With SCAN, we obtain for RuO2 in P42/mnm an electronic density of states near the Fermi level (within about 0.2 eV) of 0.485 states/eV per atom. With EAM (force field), we obtain for intermetallic Pt3Ag5 in P4/mmm, #123 a Voigt–Reuss–Hill shear modulus of 39.77 GPa, a polycrystalline Young's modulus (Hill) of 108.1 GPa, an energy per atom referenced to the R-3m structure of -191.8 meV per atom, an isotropic Poisson ratio (VRH) of 0.359, a longitudinal sound speed in the polycrystalline material of 3.536 km/s and a transverse sound velocity vt of the polycrystalline aggregate of 1.658 km/s. Calculations on Ti2MnPt2CoAl2 in C222 (C222 order) with HSE06 yield a theoretical Eg of 0.00 eV. With r2SCAN, we obtain for intermetallic Sc4ZnCuGa2 in P4/mmm, #123 a crystal density of 5.091 g/cm3, a ⟨dNN⟩ of 2.867 Å, an a of 4.683 Å, a c of 6.666 Å and a Cu-site bond length averaged over the 8 nearest neighbours of 2.860 Å. With SCAN+rVV10, we obtain for anosovite-type N5Ta3 a theoretical Eg of 1.52 eV. With SevenNet-l3i5 (machine-learned potential), we obtain for intermetallic Ti4Co2AgIn4 in P2/m, #10 (remark: without LO-TO splitting) a highest phonon wavenumber at q = 0 (without LO–TO splitting) of 256 cm^-1. With DD-RSH-CAM, we obtain for B3 OZn (+2.25% shear strain between [110] and [001]) (remark: doubtful: differences from other cells or methods may come from unequal k-meshes, smearings or other settings) a theoretical Eg of 3.18 eV. Measurements on unstrained OZn (zinc blende, F-43m) find a band gap of 3.27 eV. Calculations on NbSTe3Zr in P3m1, #156 (on the lattice of NbPtSTe3) with LDA yield a theoretical Eg of 0.00 eV. With MACE-MPA-0 (machine-learned potential), we obtain for intermetallic FeRuGa in P1, #1 a V/N of 13.4 Å³ per atom. Calculations on the barium scandium oxide Ba2Sc2O5 in P4/mmm, #123 (at 9 GPa) with MS2 yield an average electron effective mass of 0.70 mₑ. With LDA+SOC, we obtain for CdMoF6 in R-3 a magnetization M of 0.25 Bohr magnetons per atom. With PET-MAD-S 1.6 (machine-learned potential), we obtain for Cd6STe5 in P3m1, #156 a stiffness matrix element C44 of 7.80 GPa, an isotropic Poisson ratio (VRH) of 0.387, a longitudinal sound speed in the polycrystalline material of 3.070 km/s, a transverse sound velocity vt of the polycrystalline aggregate of 1.321 km/s and a θD^el of 137.9 K. Calculations on intermetallic WCrPt2 in Cmmm, #65 with SevenNet-l3i5 (machine-learned potential) (remark: not the ground state) yield a V/N of 14.8 Å³ per atom. With LDA, we obtain for intermetallic Cr3Pt5 in P4/mmm, #123 (on the lattice of V3Pt5) an electronic density of states near the Fermi level (within about 0.2 eV) of 1.183 states/eV per atom, a spin polarization near EF of 5.07 % and a maximum spin magnetic moment on a single atom of 0.320 Bohr magnetons. Calculations on Mg4ZnHgAs4 in P3m1 with PET-MAD-S 1.6+D3(BJ) (machine-learned potential) yield a V/N of 20.5 Å³ per atom. Calculations on intermetallic Ru3AlCo3 in R3m, #160 (-2.4% uniaxial strain along [0001]) with PBEsol (remark: not the ground state) yield a V/N of 12.1 Å³ per atom. Calculations on intermetallic In8Ga3 in C2/m, #12 (on the lattice of In8Sn3) with PBEsol (remark: doubtful: the k-mesh, or the interpolation on it, may be too coarse) yield an electronic density of states near the Fermi level (within about 0.4 eV) of 0.492 states/eV per atom. With HSE06+D3(BJ), we obtain for TaTe2 in Pa-3 a V/N of 25.2 Å³ per atom. Experiment gives TaTe2 (C2/m) a volume of 26.32 Å³/atom (diffraction). With r2SCAN, we obtain for intermetallic Ta2V3W in R-3m, #166 (-2% biaxial strain in the (11-20) plane) a lattice strain Δd/d0 of the (11-20) planes of 1.965 %. With SevenNet-l3i5 (machine-learned potential), we obtain for Au2KPSe4 in I222, #23 a V/N of 29.6 Å³ per atom. With B3PW91, we obtain for In3AlAs2Sb2 in P-4m2 (+3.6% uniaxial strain along [100]) a theoretical Eg of 0.59 eV. Calculations on intermetallic Mn2Co3Sn in P-3m1, #164 with PBEsol yield a formation enthalpy of -0.07 eV atom⁻¹. With HSE06, we obtain for MgSiO3 post-perovskite in Cmcm (at 3 GPa) a theoretical Eg of 7.28 eV. As measured, MgSiO3 (enstatite, Pbca) at ambient pressure has a band gap of 8.8 eV (300 K, normal-incidence specular reflectance). Calculations on the copper mercury tin sulfide Cu2HgSnS4 in I-42m, #121 (-3% biaxial strain in the (001) plane) with r2SCAN yield a lattice strain Δd/d0 of the (001) planes of 4.023 %. With PBEsol, we obtain for intermetallic Mo3Co4Ni5 in P4/mmm, #123 an electronic density of states near the Fermi level (within about 0.4 eV) of 1.300 states/eV per atom. Calculations on the magnesium titanium tin oxide Mg4TiSnO8 in P-1, #2 (-1.5% biaxial strain in the (001) plane, other dimensions held) with r2SCAN (remark: doubtful) yield a mh* (harmonic average over directions) of 2.053 mₑ. With HSE06, we obtain for the hafnium telluride Hf5Te4 in I4/m, #87 a V/N of 24.0 Å³ per atom. With HSE06, we obtain for AgCNO in Cmcm, #63 a theoretical Eg of 3.20 eV. In the lab, it shows an optical gap of 4.0 eV (optical). Calculations on intermetallic La3Au2Sn4 in C2/m, #12 with r2SCAN yield a bulk modulus B0 of 66 GPa. Calculations on the lanthanum platinum oxide La4PtO8 in Cmmm, #65 (at 6 GPa) with PBEsol (remark: doubtful: two programs disagree under PBEsol) yield a mh* (harmonic average over directions) of 6.090 mₑ. With r2SCAN, we obtain for the silver copper iodide AgCu2I4 in P-42m, #111 (+2% biaxial strain in the (110) plane, other dimensions held) an electronic density of states near the Fermi level (within about 0.2 eV) of 0.824 states/eV per atom, a ΔE vs. the undeformed cell of 4.586 meV per atom and an average in-plane stress (σxx + σyy)/2 (tensile > 0) of 1.047 GPa. Calculations on chalcopyrite AlCuS2 in I-42d, #122 (-1% biaxial strain in the (001) plane) with PET-MAD-S 1.6 (machine-learned potential) yield a V/N of 18.2 Å³ per atom. When unstrained AlCuS2 (I-42d) is measured, the volume is 18.38 Å³/atom (diffraction).